nickel monosilicide (space group Pmmn, orthorhombic) / MS2 / average DOS within approximately ±0.2 eV of the Fermi level: 0.258 states/eV per atom / average electron speed at the Fermi level: 5.943 10⁵ m/s
Mg3BN3 (space group P4/mmm), +1.5% biaxial strain in the (100) plane, other dimensions held / HSE06 hybrid DFT / calculated smallest direct gap: 1.543 eV / strain energy E_s: 4.788 meV per atom / mean in-plane stress (negative in compression): 4.940 GPa
MgCdZn2O4 (space group R3m, rhombohedral), +2% biaxial strain in the (11-20) plane / SCAN / calculated E_g: 0.64 eV
Cd5HgSSe5 (space group P3m1, trigonal) / Stillinger-Weber (force field) (remark: without LO-TO splitting) / ω_max(Γ): 340 cm⁻¹
rock-salt HgSe (space group Fm-3m), started as I4/mmm / HSE06 hybrid DFT (remark: doubtful: it includes the strain energy of another functional's geometry) / ΔH_f: -0.10 eV per atom [observed: HgSe (cubic, F-43m): formation enthalpy -59 kJ/mol]
Sr2SiCN4 (space group C2/m, monoclinic), -2.4% biaxial strain in the (001) plane, other dimensions held / DFT (PBEsol) (remark: without LO-TO splitting) / ω_max(Γ): 2041 cm⁻¹
V3Fe2 (space group C2/m) / DFT (PBEsol) / K_0: 245 GPa
In3N2Sb (space group P31m, trigonal) / vdW-DF2 / average DOS within approximately ±0.4 eV of the Fermi level: 0.229 states/eV per atom
Rb2ZnCl2Br2 (space group I4/mmm, tetragonal) / SevenNet-l3i5 (machine-learned potential) / elastic stiffness c44: 1.98 GPa / Poisson's ratio ν_H in the Hill approximation: 0.344 / longitudinal sound speed in the polycrystalline material: 2.520 km s⁻¹ / S-wave velocity of the polycrystalline material: 1.228 km s⁻¹ / Θ_D (elastic): 129.7 K
Ru2NiPdSi2 (space group P4/mmm, tetragonal) / SevenNet-l3i5 (machine-learned potential) (remark: without LO-TO splitting) / ω_max(Γ): 340 cm⁻¹
ScTaZn4 (space group P63mc) / r²SCAN+SOC / ΔH_f: -0.14 eV per atom
TiTeSe2 (space group Pm, monoclinic), +3.6% uniaxial strain along [100], other dimensions held / r²SCAN+D3(BJ) / calculated E_g: 0.00 eV
UPt2Al3 (space group P6/mmm, hexagonal) / HSE06 hybrid DFT (remark: not the ground state) / calculated E_g: 0.00 eV
C10F8 (space group P21/c) / vdW-DF3-opt1 / calculated E_g: 2.98 eV
MoWIr2Co4 (space group Amm2, orthorhombic) / MACE-MPA-0 (machine-learned potential) / ΔH_f: -0.14 eV per atom
LiAg2PS4 (space group I-42m) / DFT (PBEsol) / min. optical phonon freq. at Γ (imag. as negative): 38.00 cm⁻¹ / average high-frequency dielectric constant: 6.420 / long-wavelength index of refraction (isotropic average): 2.534
CsCl-type ZnZr / r2SCAN meta-GGA / mass per unit volume: 7.077 g/cm^3 / average nearest-neighbor distance ⟨d_NN⟩: 2.879 angstrom / lattice parameter a: 3.325 angstrom / Zn-site bond length averaged over the 8 nearest neighbours: 2.879 angstrom [observed: a = 3.336 Å (diffraction)]
Rb2AgAuCl5F (space group Fmm2, orthorhombic) / ωB97X / calculated smallest direct gap: 6.345 eV
H4CoO2Br2 (space group C2/m, monoclinic) / DFT (PBEsol) (remark: doubtful: the cells may differ in a second way, such as a distortion that only some of them made, so their differences needn't come from the stated change) / calculated E_g: 0.18 eV
W4Pd (space group Fmmm) / EAM (force field) / V/N: 16.1 Å3/atom
Cs2TaOBr5 (space group I4mm, tetragonal) / DFT (PBEsol) / ΔH_f: -1.75 eV per atom
ordered Hf0.5Zr0.5B2 (space group P6/mmm, hexagonal), -2% biaxial strain in the (10-10) plane / OFR2 / average DOS within approximately ±0.2 eV of the Fermi level: 0.101 states/eV per atom / strain energy E_s: 16.42 meV per atom / mean in-plane stress (negative in compression): -13.25 GPa
SnGe11 (space group C222, orthorhombic), -1.5% biaxial strain in the (010) plane / rVV10 / average DOS within approximately ±0.4 eV of the Fermi level: 0.051 states/eV per atom
HfTi2N3 (space group C2/m, monoclinic), +0.5% biaxial strain in the (010) plane / PET-OMat-S (machine-learned potential) / V/N: 10.5 Å3/atom
Hg7O3Cl2 (space group Pbcm), +1% biaxial strain in the (001) plane / HSE06 hybrid DFT / lattice parameter a: 6.624 angstrom / lattice constant b: 11.90 angstrom / lattice parameter c: 14.50 angstrom / mass per unit volume: 8.850 g/cm^3 / average nearest-neighbor distance ⟨d_NN⟩: 2.237 angstrom / shortest O–X distance (X in the first shell): 2.029 angstrom [observed: Hg7O3Cl2 (Pbcm): a = 6.471, b = 11.796, c = 13.89 Å (diffraction, on the paper's own axes)]
full-Heusler MnCo2Si, +2% biaxial strain in the (111) plane / DFT (PBEsol) / calculated E_g: 0.00 eV [observed: unstrained MnCo2Si (full-Heusler, Fm-3m): band gap 0 eV (metallic, no gap)]
Sn3SSe2Te3 (space group P3m1, trigonal) / PET-OMat-S (machine-learned potential) (remark: doubtful: it includes the strain energy of another functional's geometry) / ΔH_f: -0.17 eV per atom
Na2ZnSnSe4 (space group I-42m, tetragonal) / HSE06 hybrid DFT / calculated smallest direct gap: 2.665 eV / m_h* (harmonic average over directions): 0.625 mₑ
CrMnRh4Al2 (space group P4/mmm, tetragonal) / DFT (PBEsol) / average DOS within approximately ±0.2 eV of the Fermi level: 0.555 states/eV per atom / spin polarization near the Fermi level: 85.46 % / largest local spin magnetic moment μ_spin: 3.540 Bohr magnetons / MCA energy (positive for easy-axis anisotropy): -0.016 meV per atom / K_u: -0.187 MJ/m³ / orbital magnetic moment of the most magnetic element: 0.021 Bohr magnetons
Mn5Ir4 (space group I4/mmm), at 3 GPa / vdW-DF-cx (remark: not the ground state; doubtful) / magnetization M: 0.77 μB per atom
Mn2Ta5 (space group I4/mmm, tetragonal) / MACE-MPA-0 (machine-learned potential) / V/N: 16.3 Å3/atom
AsSbSeTe2, 2D sheet / DFT (PBEsol) / mean in-plane stiffness (2D Young's modulus): 58.07 N/m